First-principles data

CdIn4As4Se in R3m; the study of doping limits (r2SCAN+rVV10, against HSE06's band edges); n-type doping limit (E_CBM − EF) -0.60 eV; EF − EV at the p-type doping limit 0.16 eV
ZrMo2O8 in P-31c; DFT-HSE06; theoretical bandgap energy 4.5 eV
Nb2Mo2AlC3 in P63/mmc; DFT (LDA); volume 12 Å³ per atom
Zr2O in P312; DFT-r2SCAN; volume 16 Å³ per atom
orthorhombic PdS2; r2SCAN+rVV10; theoretical minimum vertical gap between the valence and conduction bands 0.99 eV
Co5O8 in F-43m; DFT-r2SCAN; elongation of the equilibrium morphology 1; Wulff shape flatness 1; area-weighted mean surface energy from the Wulff construction 0.941 J/m2; nanoparticle formation energy (size 5 nm) -1.136 eV per atom
Y2AlTe in Cmcm; r2SCAN+rVV10; volume 27 Å³ per atom
Ba2CdAs2 in Cmc21; an optimally tuned hybrid (PBE-based, with a spin-orbit correction); theoretical direct–fundamental bandgap difference (optimally tuned hybrid functional) 0.00 eV
TaIr8As23 in Pm; DFT-r2SCAN; volume 20 Å³ per atom
La8MgGa7O24 in P-1; DFT-HSE06; mass density 7.02 g/cm3; formation energy with respect to competing phases 62 meV/atom
TiNbN2 in P4/mmm, dilute limit of Cl doping; DFT-r2SCAN; solution energy of Cl on the N site 1.12 eV; solution energy of Cl on the N site at saturation 3.12 eV; volume change per Cl atom substituting for N 11.8 Å3
defect chalcopyrite HgAl2S4, (101) surface; DFT-r2SCAN; surface formation energy 0.6 J/m2
BaAg2SiS4 in I222, start: r²SCAN; GW (G0W0@r2SCAN); theoretical bandgap energy 2.2 eV [experiment: BaAg2SiS4 (I-42m): band gap = 2.32 eV (powder, diffuse reflectance)]
LaAg in Pm-3m, (110) surface; DFT (LDA); WF 3.0 eV
Na2Ni3O5 in C2/m, (10-2) surface; r2SCAN+U+rVV10; WF 4.7 eV
WB4 in P63/mmc, (10-11) surface; r2SCAN+rVV10; surface formation energy 3.4 J/m2
Ti5In2 in C2/m; DFT-r2SCAN; net spin moment 0.0 μB/atom
BaInAlTe4 in P4/nbm; DFT-r2SCAN; bulk modulus K 22 GPa
Sr3AsN in Pm-3m; r2SCAN+rVV10; net spin moment 0.0 μB/atom
Co4Ga3Ge in R-3m, (11-20) surface; DFT-r2SCAN; E_ads(C) from r2SCAN 3.114 eV; r²SCAN adsorption energy of CH3 1.07 eV; E_ads(C) − E_ads(CH3) (r²SCAN) 2.04 eV
CdAlSbTe in R3m; QSGW; theoretical bandgap energy 2.2 eV
TmAgMo2O8 in P4/nnc, (112) surface; DFT-r2SCAN; surface formation energy 0.5 J/m2
UNb2O7 in Cmcm, neutral O vacancy; DFT-r2SCAN; change in net magnetic moment per vacancy 1.6 Bohr magnetons
Rb2CdGeSe4 in Fddd; DFT-HSE06; theoretical bandgap energy 3.0 eV
Sc3Cu2Ga in P-3m1, (11-20) surface; the study of adsorption in HSE06 (starting from r2SCAN+rVV10's structures); HSE06 adsorption energy of H -1.017 eV
TaMoN in P4/nmm, (001) surface; the study of adsorption in HSE06 (starting from r2SCAN's structures); HSE06 adsorption energy of H -0.405 eV
FeGa2S4 in P-3m1; r2SCAN+rVV10; shear modulus 24 GPa; E 61 GPa
MAX-phase Zr2InN; DFT-r2SCAN; net spin moment 0.0 μB/atom
Er2GeS in I41/amd; DFT-r2SCAN; bulk modulus K 83 GPa
Ag32Sn7ReSe32 in Cm; DFT-HSE06; theoretical bandgap energy 0.0 eV
zinc-blende AlP; DFT-HSE06; ΔEf -0.7 eV per atom [experiment: formation enthalpy = -166.5 kJ/mol (single crystal, 298 K)]
SrHgSiSe4 in Ama2, (311) surface; r2SCAN+rVV10; surface formation energy 0.5 J/m2